Simulation summary

Formula & Symmetry & System & experimental value & Functional & Average volume per atom [Å³/atom] \\
\hline
tantalum zirconium carbide Ta$_3$ZrC$_4$ & P-6m2 & - & - & TM & 11.4 \\
Nb-Pt compound NbPt & Pmma & under uniaxial strain of +0.8% in the [001] direction & - & SG4 & 15.9 \\
ordered Al$_{0.25}$In$_{0.75}$O & Amm2 & - & - & PBEsol+D3(BJ)-ATM & 16.4 \\
tantalum carbide Ta$_6$C$_5$ & C2/m & +2% equibiaxial strain in (001) & - & r2SCAN+SOC & 12.3 \\
Sc$_4$As$_3$S & Cmmm & -2% equibiaxial strain in (001) & - & DFT-HSE06 & 19.2 \\
scandium aluminum nitride Sc$_6$AlN$_7$ & R-3 & - & - & DFT-PBEsol & 10.8 \\
lithium selenide LiSe & P-1 & - & - & DFT-PBEsol & 20.5 \\
vanadium molybdenum oxide V$_2$MoO$_8$ & Cmm2 & - & volume 13.18 Å³/atom (diffraction) & MACE-MPA-0 (machine-learned potential) & 14.1 \\
germanium disulfide & Fdd2 & - & volume 24.82 Å³/atom (diffraction) & PET-OMAD-S (machine-learned potential) & 27.5 \\
ordered In$_{0.2}$Ga$_{0.8}$N & I-4m2 & - & - & DFT-PBEsol & 12.1 \\
Ag2Ga2S3Se & C2 & - & - & GAM & 24.2 \\
hexagonal MnPtGa & P63/mmc & - & volume 15.08 Å³/atom (diffraction) & DFT-PBEsol & 14.2 \\
Hg$_4$Zn$_2$S$_3$Se$_3$ & P3m1 & - & - & Stillinger-Weber (force field) & 24.8 \\
magnesium metavanadate & C2/m & -0.8% equibiaxial strain in (010) & unstrained MgV2O6 (C2/m): volume 11.28 Å³/atom (diffraction) & PET-OMat-S (machine-learned potential) & 13.7 \\
Ag$_2$SeI$_4$ & I4/m & - & - & r2SCAN+D3(BJ)-ATM & 34.2 \\
Ti-W-Ru compound Ti$_4$WRu & P4/mmm & - & - & DFT-r2SCAN & 15.8 \\
Cd$_3$PBrI$_2$ & Pm & - & - & optB88-vdW & 35.4 \\
Cu2CdSiS2Te2 & C2 & +1% uniaxial strain along [001] & - & DFT (LDA) & 22.3 \\
scandium titanium oxide Sc$_2$TiO & P6$_3$/mmc & - & - & DFT-PBEsol & 15.5 \\
paramontroseite vanadium dioxide & - & +1% equibiaxial strain in (001) & unstrained VO2 (Pnma): volume 11.21 Å³/atom (diffraction) & HISS & 10.7 \\
molybdenum & Cccm & - & Mo (Im-3m): volume 15.58 Å³/atom (diffraction) & DFT-r2SCAN & 16.0 \\
Ca-Au-Li compound CaAuLi & Imm2 & - & - & DFT-HSE06 & 22.5 \\
cesium potassium iodide CsK$_2$I$_3$ & P-3m1 & - & - & vdW-DF2 & 50.6 \\
ordered SrAl$_{0.5}$In$_{1.5}$ & Cm & - & - & DFT-r2SCAN & 28.6 \\
Nb-Fe-Pt-Sn compound Nb$_2$FePtSn$_2$ & I-42d & -3% equibiaxial strain in (100) & - & DFT-r2SCAN & 18.3 \\
francium thallium gallium chloride Fr$_2$TlGaCl$_6$ & Fm-3m & - & - & PET-MAD-S 1.6+D3(BJ) (machine-learned potential) & 30.9 \\
manganese palladium oxide MnPd$_3$O$_6$ & Cmmm & - & - & r2SCAN+rVV10 & 11.0 \\
cesium dichlorobromide & R-3m & - & - & DFT-HSE06 & 35.2 \\
Ba-Ir-Cu compound Ba$_2$IrCu & R3m & - & - & DFT (LDA) & 32.2 \\
Co-Pd compound Co$_5$Pd & P-3m1 & - & - & DFT-HSE06 & 12.4 \\
ordered GaP$_{0.75}$As$_{0.25}$ & P3m1 & +1% equibiaxial strain in (11-20) & - & PET-MAD-S 1.6 (machine-learned potential) & 21.2 \\
MnAl$_2$S$_2$Se$_2$ & P1 & - & - & r2SCAN+rVV10 & 23.0 \\